GaPt₆Sn (space group Fm-3m), under 9 GPa; HSE06; calculated band gap: 0.00 eV
Ag₃Pt₆Rh (space group P3m1); AM05; calculated band gap: 0.00 eV
InY2Pd3 (space group P4/mmm); PBEsol; calculated band gap: 0.00 eV
MoP₂ (space group C2/m); TPSS; calculated band gap: 0.00 eV [measured: MoP2 (orthorhombic Cmc21): band gap 0 eV (metallic, no gap)]
Ag₂Ca₂SSe₄Zr (space group Cm); evGW@r2SCAN; calculated band gap: 1.43 eV
Ga₆O₁₂SSr₄ (space group I-43m), (001)-plane biaxial strain: +0.75%; HSE06; calculated band gap: 3.78 eV
Pt₂Si₂TiZr (space group R3m); HSEsol; calculated band gap: 1.85 eV
HfSTe₇Zr₃ (space group P3m1), under 3 GPa; HSE06+D3(BJ); calculated band gap: 0.00 eV
AlSn (space group P-6m2); PBEsol; calculated band gap: 0.00 eV
GaInSe₃TeZn (space group P1), P1 chemical order, 50% hetero-pairs; GW (G0W0 from r2SCAN); calculated band gap: 1.87 eV
TiVSi (space group P4/nmm), on the lattice of HfVSi; HSE06; calculated band gap: 0.00 eV
BrCl₆CsCuK (space group I-4m2); DD-r2SCANH (remark: doubtful: the result may owe much to the strain of another method's geometry); calculated band gap: 1.58 eV
Co₂Ge₂Hf (space group I4/mmm); PBEsol+DMFT; calculated band gap: 0.00 eV
YTiTaO6 (space group P-31c); HSE06; calculated band gap: 5.04 eV
V6WFe (space group Amm2), -0.5% biaxial strain in the (001) plane; HSE06; calculated band gap: 0.00 eV
WGeO4 (space group Pnna), +2% biaxial strain in the (001) plane, other dimensions held; sX-LDA; calculated band gap: 1.75 eV
C₅H₅BrClN (space group Pca2₁), under 2 GPa; HISS; calculated band gap: 4.48 eV
SeSi (space group Imma); LDA; calculated band gap: 0.00 eV
Br₂HK (space group I4/mcm); HSE06; calculated band gap: 5.55 eV
Si3N (space group Cmmm), at 4.5 GPa; optPBE-vdW; calculated band gap: 0.00 eV
P₄Sn₃ (space group P-43m), (111)-plane biaxial strain: +0.8%; PBEsol; calculated band gap: 0.62 eV
AgCs₄Li₃Te₈Ti₂ (space group C2); r2SCAN; calculated band gap: 1.59 eV
C₇H₄BrNO (space group P2₁), under 2 GPa; r2SCAN+D3(BJ)-ATM; calculated band gap: 2.69 eV
BiSbTe (space group P4/nmm); PBEsol; calculated band gap: 0.00 eV